Calculated properties

PBE gives CdSeO$_{4}$ (space group Cmcm) (uniaxially strained by +0.75% along [100]) a computed band gap of 1.78 eV.

PBE gives SiGeO4 (space group P1) a computed band gap of 4.43 eV.

When AlCuSe2 (I-42d) is measured, the band gap is 2.67 eV (295 K). HSE06 predicts that chalcopyrite AlCuSe$_{2}$ (space group I$\bar{4}$2d) has a computed band gap of 1.95 eV.

PBE gives Al$_{3}$ScO$_{6}$ (space group Cm) (lattice parameters set to GaAl$_{3}$O$_{6}$ values) a computed band gap of 3.76 eV.

PBE gives ZrCaCSe (space group P3m1) a computed band gap of 1.08 eV.

Experiment gives Rb2Te (phase not stated) a band gap of 3.3 eV. PBEsol predicts that antifluorite Rb2Te (space group Fm-3m) has a computed band gap of 1.90 eV.

HSE06@PBE gives PbSbAsO$_{6}$ (space group P$\bar{3}$1c) (ε$_{biax}$ = -2.4% in the (0001) plane) a computed band gap of 3.66 eV.

r2SCAN predicts that SnSi$_{5}$C$_{6}$ (space group R3) ([1$\bar{1}$00] axis strained by -2.25%, remaining dimensions unchanged) has a computed band gap of 2.53 eV.

Experimentally, unstrained Si3N4 (P31c) has an optical gap of 5.6 eV (powder, diffuse reflectance edge). GFN1-xTB (tight binding) gives α-Si$_{3}$N$_{4}$ (space group P31c) ((0001) plane strained biaxially by -3%, remaining dimensions unchanged) a computed band gap of 5.26 eV.

PBEsol predicts that SnGeTe2 (space group R-3m) (+3.6% biaxial strain in the (0001) plane) has a computed band gap of 0.00 eV.

PBEsol predicts that TiSiO4 (space group P2) (-3.6% uniaxial strain along [010]) has a computed band gap of 3.67 eV.

WC predicts that RuLaBa$_{2}$O$_{6}$ (space group R$\bar{3}$) (under 2.5 GPa) has a computed band gap of 0.22 eV.

PBE predicts that Al$_{2}$Ga$_{3}$PAs$_{4}$ (space group R3m) (uniaxially strained by -1% along [0001]) has a computed band gap of 0.88 eV.

HSE06@PBE gives InAl$_{2}$N$_{3}$ (space group P$\bar{3}$m1) a computed band gap of 3.59 eV.

In the lab, FeSe2 (Pnnm) shows a band gap of 1.0 eV (orthorhombic). GW (G0W0@PBE) predicts that marcasite-type FeSe$_{2}$ (remark: doubtful) has a computed band gap of 0.57 eV.

PBE predicts that NiCoGe$_{4}$ (space group R$\bar{3}$m) (uniaxially strained by -1% along [0001]) has a computed band gap of 0.00 eV.

HSE06@PBE predicts that Si$_{2}$GeO$_{6}$ (space group C222) (under 5 GPa) has a computed band gap of 6.73 eV.

HSE06@PBE gives Sn$_{2}$AlLiP$_{4}$ (space group I$\bar{4}$) (under 3 GPa) a computed band gap of 2.00 eV.

r²SCAN+D4 gives Al$_{3}$NPAs (space group P3m1) (uniaxially strained by -1.2% along [0001]) a computed band gap of 0.00 eV.

WC predicts that Ni$_{3}$CoSi$_{4}$ (space group Pm) (under 12 GPa) has a computed band gap of 0.00 eV.

PBEsol predicts that Cd$_{4}$S$_{3}$Se (space group Pm) has a computed band gap of 0.85 eV.

optB88-vdW gives cubic ZrCaO$_{3}$ (space group Pm$\bar{3}$m) a computed band gap of 3.29 eV.

When unstrained MgSiN2 (wurtzite-type superstructure, orthorhombic, Pna21) is measured, the band gap is 5.6 eV (powder, X-ray absorption and emission spectroscopy). PBE gives MgSiN$_{2}$ (space group P3m1) (lattice parameters set to MgGeN$_{2}$ values) a computed band gap of 0.87 eV.

HSE06@PBE gives Ba3B2As4 (space group P212121) (at 6 GPa) a computed band gap of 0.98 eV.